Calculated properties

With HSE06 hybrid DFT, we obtain for Sr₂P₂Se₆ (P2₁/c) a calculated smallest direct band-gap energy Eg,dir of 3.18 eV.
With PBE0, we obtain for Ca₃Al₂O₆ (R3̄) a calculated band gap Eg of 5.65 eV.
With HSE06 hybrid DFT, we obtain for Sr₃GeN₃ (R3̄) an a-axis lattice thermal conductivity at 300 K (BTE, HSE06) of 4.89 W m-1 K-1, a κL along b at 300 K (BTE, HSE06) of 4.89 W m-1 K-1, a κL,c (300 K, BTE, HSE06) of 4.29 W m-1 K-1, a κ-weighted median phonon MFP (HSE06, BTE, 300 K) of 60.0 nm, a κL,avg (300 K, isotopically pure, BTE, HSE06) of 4.71 W m-1 K-1 and a relative contribution of four-phonon processes to the scattering of heat-carrying modes at 300 K, from the Boltzmann transport equation with HSE06 of 4.6 %.
With r2SCAN meta-GGA, we obtain for Sc5Co2In4 (Pbam) a formation energy of -0.49 eV atom⁻¹.
Calculations on Ca2GeO4 (P21/c) with r2SCAN meta-GGA yield a LTC in the direction of easiest heat flow at 300 K from the phonon Boltzmann equation at the r2SCAN level of 2.51 W m-1 K-1.
Calculations on the (170) surface of VCoB3 (Cmcm) (no spin) with r2SCAN meta-GGA yield an E_vac − EF of 4.87 eV.
With DD-RSH-CAM, we obtain for zincblende MgS a calculated band gap Eg of 5.63 eV.
With r2SCAN meta-GGA, we obtain for LaTiO₂N (I2₁2₁2₁) an optical permittivity ε_opt of 7.71, a lowest zone-center optical phonon frequency of -65 1/cm and a highest zone-centre vibrational frequency including the LO shift of 888 1/cm.
With r2SCAN meta-GGA, we obtain for LuRu₂P₂ (I4/mmm) a Fermi velocity (RMS average) of 5.63 10⁵ m/s, a ħω_p,a of 3.81 eV, a plasma frequency ωp along b of 3.81 eV and a plasma frequency along the c axis of 5.36 eV.
With HSE06 hybrid DFT, we obtain for K₂Ti₄O₉ (C2/m) an optical permittivity ε_opt of 3.76, a lowest zone-center optical phonon frequency of 68 1/cm and a highest zone-centre vibrational frequency including the LO shift of 983 1/cm.
Calculations on Nb₃SeS₃ (123̄0) (P6₃/m) with r2SCAN+rVV10 yield a surface energy of 1.01 J/m².
With r2SCAN meta-GGA, we obtain for MgSiSbP (I212121) an atomic volume of 25.1 Å3/atom.
Calculations on Ta₂O₅ (Pmmn) with HSE06 hybrid DFT yield an a-axis lattice thermal conductivity at 300 K (BTE, HSE06) of 11.56 W m-1 K-1, a κL along b at 300 K (BTE, HSE06) of 5.95 W m-1 K-1, a κL,c (300 K, BTE, HSE06) of 19.04 W m-1 K-1, a κ-weighted median phonon MFP (HSE06, BTE, 300 K) of 17.9 nm, a κL,avg (300 K, isotopically pure, BTE, HSE06) of 12.20 W m-1 K-1 and a relative contribution of four-phonon processes to the scattering of heat-carrying modes at 300 K, from the Boltzmann transport equation with HSE06 of 9.2 %. Experiment gives Ta2O5 (phase not stated) a thermal conductivity of 0.12 W/(m K) (cross-plane, 0.5-2.0 um sputtered film on silicon).
With r2SCAN+rVV10, we obtain for clinopyroxene MgGeO₃ (C2/c) an atomic volume of 10.8 Å3/atom. As measured, it has a volume of 10.88 Å³/atom (293 K, diffraction).
Calculations on SrAg₂In₅ (121) (Immm) with r2SCAN meta-GGA yield an E_vac − EF of 3.91 eV.
Calculations on RbIn₅S₈ (C2/m) with MPB, on r2SCAN+rVV10 with the gap of HSE06 yield a minimum wavelength for anomalous GVD in a waveguide of 784 nm.
Calculations on In5GeSb3Te (P1) with r2SCAN+rVV10 yield a rigidity modulus of 22 GPa and a Young's modulus of 56 GPa.
Calculations on CdP₄ (P2₁/c) with r2SCAN with independent particles and HSE06's gap, at long wavelengths yield a zero-frequency birefringence at the independent-particle level of 0.182 and a zero-frequency IPA refractive index n(0) of 3.26.
With r2SCAN meta-GGA, we obtain for YCuSb₂ (112) (P4/nmm) a surface energy of 0.77 J/m².
With ensemble Monte Carlo (on r2SCAN's valleys corrected by HSE06), we obtain for ZrSnO₄ (Cmmm) an electron drift velocity at 100 kV/cm of 1.07 10⁷ cm/s.
Calculations on Na₂MgSnTe₄ (C2) with r2SCAN+rVV10 yield a mass per unit volume of 4.44 g/cm3, a decomposition energy ΔEd (compound minus competing phases) of 24 meV/atom and an energy of cohesion of 2.95 eV atom⁻¹.
Calculations on Mg2FeAlPO3 (P4/nmm) with r2SCAN meta-GGA yield a total magnetic moment per atom of 0.00 μB/atom.
With r2SCAN meta-GGA, we obtain for Sr₂Ta₂O₇ (010) (Cmcm) an ionization potential (IP) of 6.74 eV.
With HSE06 hybrid DFT, we obtain for Ag₂Al₂Te₃S (C2) a calculated smallest direct band-gap energy Eg,dir of 2.13 eV.
With r2SCAN with independent particles and HSE06's gap, we obtain for zircon-type LuVO₄ (gap: HSE06, wavelength: 589, thickness: 500) a spread in the absorption edge across light polarizations of 0.05 eV, an α at λ = 589 nm of 0.00 per μm, a photovoltaic efficiency limit for an absorber thickness of 500 nm of 0.0 %, a high-frequency dielectric constant ε∞ in the independent-particle approximation of 4.28 and an Abbe's number of 28.7.
Calculations on PrIr3B2 (P6/mmm) with isotropic Eliashberg theory in r2SCAN yield a superconducting Tc within the isotropic approximation to Eliashberg theory of 3.8 K.
With a fit to the RPA's screening (on r2SCAN's bands), we obtain for Al₂Si₄O₁₀(O₂) (P1̄) a screening parameter of 1.41 Å⁻¹.
With r2SCAN meta-GGA, we obtain for W₄Ni₂C (Fd3̄m) a mass per unit volume of 16.15 g/cm3, a decomposition energy ΔEd (compound minus competing phases) of 2 meV/atom, an energy of cohesion of 7.04 eV atom⁻¹ and a DOS at the Fermi level of 0.53 per eV per atom.
With r2SCAN meta-GGA, we obtain for Ba₄UN₄ (C2) (remark: the magnetic order is undecided) a largest site-resolved magnetic moment of 0.07 μ_B and a saturation magnetic polarisation Js of 0.00 T.
Calculations on inverse perovskite Sc₃AlC with r2SCAN meta-GGA yield a mass per unit volume of 3.16 g/cm3, a decomposition energy ΔEd (compound minus competing phases) of -145 meV/atom, an energy of cohesion of 5.35 eV atom⁻¹ and a DOS at the Fermi level of 0.09 per eV per atom.
With r2SCAN+rVV10, we obtain for CdZn₂Te₃ (Cc) a K0 of 49 GPa.
With r2SCAN+rVV10, we obtain for MgPd₃As (Pnma) a mass per unit volume of 8.62 g/cm3, a decomposition energy ΔEd (compound minus competing phases) of 130 meV/atom, an energy of cohesion of 4.08 eV atom⁻¹ and a DOS at the Fermi level of 0.36 per eV per atom.